First-principles data

PET-MAD-S 1.6 (machine-learned potential) gives MgRh4Al3 (space group I4/mmm, No. 139) a polycrystalline shear wave velocity of 3.723 km/s and a Debye temperature (elastic) of 515.7 K.
DFT-HSE06 predicts that beta-Li3TaO4 has a computed direct band gap of 6.227 eV. Experiment gives Li3TaO4 (C2/c) a smallest direct gap of 4.85 eV (diffuse reflectance).
DFT-PBEsol predicts that ZrMn2Cu3 (space group P4/mmm, No. 123) (with the lattice vectors of ZrMn2Zn3) has an electronic DOS in a window of about ±0.4 eV centered on the Fermi energy of 0.965 states/eV per atom and a largest local magnetic moment (spin contribution) of 3.543 μ_B.
r2SCAN0 predicts that SrHfTeO6 (space group P312, No. 149) has a computed direct band gap of 6.109 eV.
DFT-HSE06 predicts that YFeSi (space group Pnma, No. 62) has a V/N of 16.3 A^3/atom.
HSE06+D3 predicts that TeP2O6F2 (space group P-3, No. 147) ((0001) biaxial strain, ε = +2%) has a cell length a of 5.317 Å, a ρ of 3.314 g/cm^3, an average nearest-neighbor distance of 1.574 Å, a minimum first-shell distance around O of 1.512 Å, a d_max from O to its first coordination shell of 1.512 Å and a (0001) out-of-plane strain of -2.781 %.
PET-OMat-S (machine-learned potential) predicts that Co4Al3Ge (space group Pmmm, No. 47) has a lowest Γ-point phonon frequency excluding acoustic modes (imaginary reported as negative) of 116.9 cm⁻¹.
DFT-PBEsol gives Co5Cu2Ag7 (space group P4/mmm, No. 123) a net magnetic moment μ of 0.62 μ_B/atom.
DFT-PBEsol gives ordered ZrIn0.5Al0.25Ga0.25 (space group Cmmm, No. 65) ((001) biaxial strain, ε = -1%) a V/N of 19.7 A^3/atom.
DFT-PBEsol gives MgBi4O8 (space group P-1, No. 2) a CBM effective mass of 0.59 m_0.
DFT-PBEsol gives ordered In0.25Ga0.75P0.25Sb0.75 (space group Amm2, No. 38) ((100) biaxial strain, ε = -3%) an optical reflectance for 589 nm light of 43.53 %, a refractive index at 589 nm of 4.275, a refractive index at 193 nm of 0.811 and an imaginary refractive index (193 nm) of 2.358.
DFT-r2SCAN gives C15 NpRu2 (remark: doubtful) a formation enthalpy of -0.22 eV per atom.